First-principles data

According to HSE, the neutral point defect V$_{\mathrm{Sb}}$ in As$_{3}$Ga$_{6}$PSb$_{2}$ in C222 (24-atom supercell) has a theoretical max. energy gap near E$_{F}$ of 0.222 eV and a theoretical highest occupied to lowest unoccupied eigenvalue gap of 0.000 eV.
According to HSE, a neutral In interstitial in InAl7N8 in Cm (32-atom cell) has a theoretical max. energy gap near E$_{F}$ of 1.933 eV and a theoretical highest occupied to lowest unoccupied eigenvalue gap of 0.000 eV.
According to HSEsol, CdZn7O8 in Pmm2 has a theoretical max. energy gap near E$_{F}$ of 1.976 eV and a theoretical highest occupied to lowest unoccupied eigenvalue gap of 1.976 eV.
At the rVV10 level, ordered In$_{0.25}$Ga$_{0.75}$S in R3m shows a theoretical max. energy gap near E$_{F}$ of 0.713 eV and a theoretical highest occupied to lowest unoccupied eigenvalue gap of 0.713 eV.
At the MGGAC level, ordered Ga$_{0.5}$Al$_{0.5}$P$_{0.25}$As$_{0.75}$ in Fmm2 shows a theoretical max. energy gap near E$_{F}$ of 2.136 eV and a theoretical highest occupied to lowest unoccupied eigenvalue gap of 2.136 eV.
At the HSE level, the neutral point defect V$_{\mathrm{S}}$ (4-fold site) in ordered Cd$_{0.75}$Zn$_{0.25}$S$_{0.5}$Se$_{0.5}$ in Amm2 (32-atom supercell) shows a theoretical max. energy gap near E$_{F}$ of 1.210 eV and a theoretical highest occupied to lowest unoccupied eigenvalue gap of 1.210 eV.
At the HSE level, the point defect As$_{\mathrm{Ti}}$ in α-PbO2-type O$_{2}$Ti (substitution level 1/8) shows a theoretical max. energy gap near E$_{F}$ of 3.344 eV and a theoretical highest occupied to lowest unoccupied eigenvalue gap of 0.000 eV. When O2Ti (Pbcn) is measured, the band gap is 3.18 eV (powder, nanostructure, valence-loss EELS and UV-VIS diffuse reflectance).
At the r²SCAN0 level, the neutral point defect V$_{\mathrm{As}}$ (site 3 of 7) in As$_{7}$Ga$_{2}$In$_{5}$ in R3m (42-atom supercell) (remark: doubtful) shows a theoretical max. energy gap near E$_{F}$ of 0.231 eV, a theoretical highest occupied to lowest unoccupied eigenvalue gap of 0.000 eV, a M$_{tot}$ per cell of 0.500 μ_B and a highest spin moment of any atom of 0.086 μ_B.